cubic perovskite BaThO3: theory against experiment

Density. Calculations give 7.24 g/cm³ with DFT (r2SCAN) and 7.29 g/cm³ with hybrid DFT (HSE06). Measurements give 7.63 g/cm³ (cubic perovskite, theoretical density).

Volume. Calculations give 19.02 Å³/atom with hybrid DFT (HSE06) and 19.14 Å³/atom with DFT (r2SCAN). In the lab it is 17.98 Å³/atom (diffraction).